Calculated properties

Formula  Space group  Case  Method  Remark  Result  expt.
CoAgAl₆  R3̄, No. 148  -  r2SCAN  -  density of states within about 0.2 eV of the Fermi level 0.408 states/eV per atom  -
IrCo5Ag2  Amm2  -1% uniaxial strain along [001]  r2SCAN  -  density of states within about 0.2 eV of the Fermi level 0.697 states/eV per atom; spin polarisation near the Fermi level -63.50 %; largest spin moment on one atom 2.098 μB; energy relative to the unstrained cell 0.588 meV/atom; uniaxial stress, positive in tension -1.389 GPa  -
Sr₂AuCuP₂  P6̄m2, No. 187  on the lattice of Sr2NiCuP2  LDA  -  density of states within about 0.2 eV of the Fermi level 0.293 states/eV per atom  -
YPd₄Cu₂Si  R3̄m, No. 166  +0.75% biaxial strain in the (0001) plane  r2SCAN  -  density of states within about 0.2 eV of the Fermi level 0.444 states/eV per atom; energy relative to the unstrained cell 1.188 meV/atom; mean in-plane stress, positive in tension 1.605 GPa  -
TiFeCoGe  F4̄3m, No. 216  -  r2SCAN+rVV10  -  density of states within about 0.2 eV of the Fermi level 0.451 states/eV per atom; mean Fermi velocity 2.734 10⁵ m/s; spin polarisation near the Fermi level 85.07 %; largest spin moment on one atom 0.874 μB  -
SbSe  Imm2  -  LAK  -  density of states within about 0.2 eV of the Fermi level 0.031 states/eV per atom  -
Ti₃VCrN₅  R3m, No. 160  +2% biaxial strain in the (0001) plane  MGGAC  -  density of states within about 0.2 eV of the Fermi level 0.447 states/eV per atom; spin polarisation near the Fermi level 9.55 %; largest spin moment on one atom 2.480 μB  -
Hf₂Ge  I4/mcm, No. 140  -3% uniaxial strain along [110]  PBEsol  doubtful  density of states within about 0.2 eV of the Fermi level 0.409 states/eV per atom  -
SrCu  R3̄m, No. 166  +1.5% biaxial strain in the (0001) plane  HSE06  -  density of states within about 0.2 eV of the Fermi level 0.461 states/eV per atom; mean Fermi velocity 5.498 10⁵ m/s  -
HfN  P6̄2m, No. 189  -  PBEsol  -  density of states within about 0.2 eV of the Fermi level 0.612 states/eV per atom  -
Y3ZrRh4  P4/mmm  -  LDA (VWN)  doubtful: the k-mesh, or the interpolation on it, may be too coarse  density of states within about 0.2 eV of the Fermi level 0.523 states/eV per atom  -
ZrIr₂Au  P4/mmm, No. 123  +1% uniaxial strain along [001]  v2-sregTM  -  density of states within about 0.2 eV of the Fermi level 0.772 states/eV per atom; mean Fermi velocity 3.288 10⁵ m/s  -
In₂PdAu₃Sn₃  P3m1, No. 156  -  HSE06  -  density of states within about 0.2 eV of the Fermi level 0.303 states/eV per atom  -
S  P4₂/mnm, No. 136  -  r2SCAN+D3(BJ)  -  density of states within about 0.2 eV of the Fermi level 0.595 states/eV per atom; mean Fermi velocity 4.582 10⁵ m/s  -
Ta3Cr3Ge2  R32  -  LDA  -  density of states within about 0.2 eV of the Fermi level 0.536 states/eV per atom  -
Mo₃NbCN₂  Imm2, No. 44  -  LDA  -  density of states within about 0.2 eV of the Fermi level 0.518 states/eV per atom  -
Ta₅Cr₂  R3̄m, No. 166  on the lattice of Ta5Mo2  LDA  -  density of states within about 0.2 eV of the Fermi level 1.157 states/eV per atom  -
Pd₂B  Pnnm, No. 58  at 4 GPa  optPBE-vdW  -  density of states within about 0.2 eV of the Fermi level 0.280 states/eV per atom  -
hexagonal Pd₂Si  -  +1.5% uniaxial strain along [11-20], other dimensions held  LDA  -  density of states within about 0.2 eV of the Fermi level 0.202 states/eV per atom; energy relative to the unstrained cell 2.615 meV/atom; uniaxial stress, positive in tension 3.996 GPa  -
Zr₄FeNiSb₂  Pm, No. 6  on the lattice of Zr4FeNiAs2  LDA  -  density of states within about 0.2 eV of the Fermi level 0.794 states/eV per atom  -
hexagonal WC  P6̄m2, No. 187  +0.75% biaxial strain in the (11-20) plane  LDA  -  density of states within about 0.2 eV of the Fermi level 0.147 states/eV per atom; energy relative to the unstrained cell 3.180 meV/atom; mean in-plane stress, positive in tension 6.855 GPa  -
Cr₄RuIr₄  Imm2, No. 44  -  mBEEF  doubtful: the average over energy may be far from the value at the Fermi level itself, and can even change the other way  density of states within about 0.2 eV of the Fermi level 1.065 states/eV per atom  -
NbVRh₆  P6̄m2, No. 187  on the lattice of NbVNi6  HSE06  -  density of states within about 0.2 eV of the Fermi level 0.367 states/eV per atom  -
MgCu2WN4  I-42m  +3% uniaxial strain along [100]  PBEsol  -  density of states within about 0.2 eV of the Fermi level 0.715 states/eV per atom; energy relative to the unstrained cell 2.742 meV/atom; uniaxial stress, positive in tension 2.497 GPa  -
tetragonal perovskite SrRuO₃  I4/mcm, No. 140  +1.2% biaxial strain in the (100) plane  PBEsol  -  density of states within about 0.2 eV of the Fermi level 0.524 states/eV per atom; spin polarisation near the Fermi level -20.50 %; largest spin moment on one atom 1.153 μB; energy relative to the unstrained cell 2.865 meV/atom; mean in-plane stress, positive in tension 3.396 GPa  unstrained SrRuO3 (Pnma): ordered moment 1.4 μB (for Ru, neutron powder diffraction)
Ru₂NiAl₂  I4mm, No. 107  +1.2% uniaxial strain along [001]  PBEsol  -  density of states within about 0.2 eV of the Fermi level 1.110 states/eV per atom; energy relative to the unstrained cell 0.949 meV/atom; uniaxial stress, positive in tension 1.806 GPa  -
BaScRhO₆  P312, No. 149  -  r2SCAN  -  density of states within about 0.2 eV of the Fermi level 0.609 states/eV per atom; spin polarisation near the Fermi level 68.14 %; largest spin moment on one atom 1.039 μB  -
NiIr₅  Cmmm, No. 65  -1% biaxial strain in the (001) plane  LDA  -  density of states within about 0.2 eV of the Fermi level 1.300 states/eV per atom  -
FeNi₂S₄  C2/m, No. 12  on the lattice of FeV2S4  PBEsol  -  density of states within about 0.2 eV of the Fermi level 0.719 states/eV per atom; spin polarisation near the Fermi level -30.23 %; shear modulus (Hill average) 43.67 GPa; Young's modulus (Hill average) 114.3 GPa; largest spin moment on one atom 0.804 μB; Poisson's ratio (Hill average) 0.308  -
ordered Mg₀.₅Zn₀.₅In  R3̄m, No. 166  -  r2SCAN  doubtful: the k-mesh, or the interpolation on it, may be too coarse  density of states within about 0.2 eV of the Fermi level 0.297 states/eV per atom  -
PdHgIn4  P4/mmm  -  r2SCAN  -  density of states within about 0.2 eV of the Fermi level 0.344 states/eV per atom; shear modulus (Hill average) 20.75 GPa; Young's modulus (Hill average) 55.60 GPa; elastic constant C11 92.78 GPa; elastic constant C12 43.43 GPa; elastic constant C13 45.71 GPa  -
Y₆Al₂O  Fm3̄m, No. 225  -  LDA  -  density of states within about 0.2 eV of the Fermi level 0.709 states/eV per atom  -